cubic dimagnesium germanide by DFT (PBEsol) (remark: doubtful: the gap is so narrow that the bands may be crossed or inverted) => theoretical bandgap 0.08 eV; vs measured: band gap = 0.57 eV (0 K, indirect)
PdSiGe (space group I-4m2, #119), in the PdPtGe lattice by DFT (r2SCAN) => electronic density of states near the Fermi level (within about 0.2 eV) 0.327 states/eV per atom, Fermi velocity averaged over the Fermi surface 6.614 10⁵ m/s
ε-TiH2 (space group I4/mmm) by DFT-LDA => bulk modulus B 158 GPa; vs measured: bulk modulus = 142 GPa (powder, synchrotron X-ray diffraction to 90 GPa)
Pt (space group Fm-3m) by WC => electronic density of states near the Fermi level (within about 0.2 eV) 1.828 states/eV per atom, Fermi velocity averaged over the Fermi surface 4.325 10⁵ m/s, Drude plasma energy ħω_p averaged over directions 8.700 eV, direction-averaged ρλ 3.497 10⁻¹⁶ Ω m²; vs measured: plasma energy = 5.15 eV (fcc, optical)
WNbGeSi3 (space group P4mm, #99) by DFT (PBEsol) => electronic density of states near the Fermi level (within about 0.2 eV) 0.243 states/eV per atom, GH 159.7 GPa, VRH-averaged elastic modulus E 377.6 GPa, stiffness matrix element C11 327.1 GPa, stiffness matrix element C12 146.3 GPa, stiffness matrix element C13 100.2 GPa
AlBAs2 (space group P-4m2, #115) by DFT (PBEsol) (remark: without LO-TO splitting) => maximum zone-center phonon frequency (no LO-TO splitting) 604 cm⁻¹
YSc2GaN4 (space group Cmmm) by DFT (PBEsol) => E_form -1.48 eV/atom
ZrHfCN (space group P4/mmm) by PET-OMat-S (machine-learned potential) (remark: without LO-TO splitting) => maximum zone-center phonon frequency (no LO-TO splitting) 540 cm⁻¹
ZnCu (space group Pmma, #51) by DFT (PBEsol) => electronic density of states near the Fermi level (within about 0.2 eV) 0.254 states/eV per atom, Fermi velocity averaged over the Fermi surface 11.53 10⁵ m/s, Drude plasma energy ħω_p averaged over directions 9.405 eV, direction-averaged ρλ 7.108 10⁻¹⁶ Ω m²
Al3PSb2 (space group I-4m2), +3.38% shear strain between [001] and [100] by revPBE+D3(BJ) => conduction-band effective mass 0.17 m0
caesium chloride (CsCl) (space group Fm-3m, #225), in the RbCl lattice by DFT (r2SCAN) => theoretical direct band gap 5.497 eV; vs measured: unstrained CsCl (Pm-3m): band gap = 8.0 eV
B3As2Sb (space group I-4m2, #119) by DFT (PBEsol) => mean atomic volume 15.0 Å3/atom
L12 MgAg3 (space group Pm-3m), -1.6% biaxial strain in the (001) plane by DFT (r2SCAN) => mean atomic volume 17.3 Å3/atom; vs measured: unstrained MgAg3 (Pm-3m): volume = 17.34 Å³/atom (diffraction)
CdSnS2 (space group R3m, #160) by PET-MAD-S 1.6 (machine-learned potential) => E_form -0.49 eV/atom
Cu2RhPt (space group I4/mmm) by DFT (r2SCAN) (remark: without LO-TO splitting) => maximum zone-center phonon frequency (no LO-TO splitting) 251 cm⁻¹
AlSb (space group F-43m) by DFT-LDA => bulk modulus B 56 GPa; vs measured: bulk modulus = 58.2 GPa
hexagonal close-packed technetium by DFT (PBEsol) => ρ_calc 11.64 g/cm³, ⟨dNN⟩ 2.685 angstrom, a 2.722 angstrom, unit-cell parameter c 4.355 angstrom, average distance from the Tc site to its 12 nearest neighbors 2.704 angstrom; vs measured: density = 11.5 g/cm³ (hex), a = 2.743, c = 4.4 Å (hexagonal)
LiBGeO4 (space group I-4, #82), external pressure of 6 GPa by DFT (PBEsol) => a 4.426 angstrom, unit-cell parameter c 6.774 angstrom, ρ_calc 3.863 g/cm³, ⟨dNN⟩ 1.573 angstrom, shortest B–neighbor distance in the first coordination shell 1.467 angstrom, maximum distance from B to its first-shell neighbors 1.467 angstrom; vs measured: LiBGeO4 (I-4) at ambient pressure: a = 4.508 Å (powder XRD)
TaVMoP3 (space group P-6, #174) by DFT (PBEsol) => theoretical bandgap 0.00 eV
2H-tin(IV) sulfide, +1% (0001) biaxial strain by PBE+D3(BJ) => out-of-plane strain ε⊥ for the (0001) orientation -0.975 %
CaZn2N2 (space group P-3m1) by revPBE => harmonic mean of the directional hole effective masses 0.296 m0
antiperovskite Ca3NTl by MS2 (remark: doubtful: it includes the strain energy of another functional's geometry) => E_form -0.65 eV/atom
WTaCSi (space group P3m1, #156) by DFT (PBEsol) => Debye temperature from elastic wave velocities 430.0 K
alpha-elemental tin, -1% uniaxial deformation along [111] by PET-OMat-S (machine-learned potential) => mean atomic volume 36.6 Å3/atom; vs measured: unstrained Sn (Fd-3m): volume = 34.19 Å³/atom (diffraction)